Simulation summary

Compound	Space group	Case	Theory	Calculated band gap [eV]	experiment
corundum-type In2O3	R-3c	(0001) surface, 9.7 Å film	HSE06	2.85	bulk In2O3 (rhombohedral (corundum-type), from the matched diffraction card and hexagonal indexing, R-3c): optical gap 3.08 eV (powder, UV-visible absorption)
SnGe3TeSe3	Pm	-	optB86b-vdW	0.58	-
InBi	-	(100) film, ca. 10 Å thick, outermost bismuth exchanged for arsenic	RPBE	0.00	-
ScGaAlN3	Imm2	-	optB88-vdW	1.69	-